Calculated properties

formula; space group; system; functional; remark; result; experiment
Cu2GaAlSe4; I-4; -; r²SCAN; -; ΔEf -0.67 eV atom⁻¹; -
Ca2Pt7InP3; I-4m2, no. 119; (1 1 6) surface plane; r²SCAN; on (116), next to Ca and P; dissociation barrier of adsorbed O2 (r2SCAN) 0.24 eV; -
ErIr3B2; P6/mmm; -; r²SCAN; -; mean atomic volume 13.2 A^3/atom; ErIr3B2 (C2/m): volume 13.11 Å³/atom (diffraction)
AgIn3P2Te2; Cm; -; r²SCAN; -; mean atomic volume 29.6 A^3/atom; -
Mg5Ta3N8; C2/m, no. 12; -; r²SCAN; -; K0 212 GPa; -
4H-SiC; P63mc; Pd on Si's site; r²SCAN, against HSE06's band edges; -; "donor ionisation energy (EC − ED) 1.96 eV; acceptor ionisation energy (EA − EV) 1.70 eV; min(ET − EV, EC − ET) for the deepest defect level 1.44 eV"; -
CaPd6Bi; P4/mmm, no. 123; -; r²SCAN; -; "mass per unit volume 10.76 g/cm³; E_hull (compound itself excluded from the hull) 22 meV per atom; cohesive energy 4.02 eV atom⁻¹; density of states at the Fermi level 0.39 per eV per atom"; -
ZrNbTc; I4mm, no. 107; -; r²SCAN; -; K0 174 GPa; -
HgTe; P3221, no. 154; tellurium vacancy (VTe); the study of a defect in DD-RSH-CAM (with r²SCAN+rVV10's lattice and size correction); -; "DD-RSH-CAM acceptor ionisation energy of the defect, measured from the valence band edge 0.79 eV; distance of the deepest anion-vacancy transition level from the closest band edge in DD-RSH-CAM 0.28 eV; DD-RSH-CAM donor ionization energy 0.57 eV"; -
Hf3ZrO8; I-42m, no. 121; -; HSE; -; calculated electronic band gap 6.16 eV; -
Co2Si3; P-3m1, no. 164; -; r²SCAN; -; K0 211 GPa; -
Sr2Pd3In; R-3m, no. 166; -; r²SCAN; -; magnetic moment per atom 0.00 Bohr magnetons per atom; -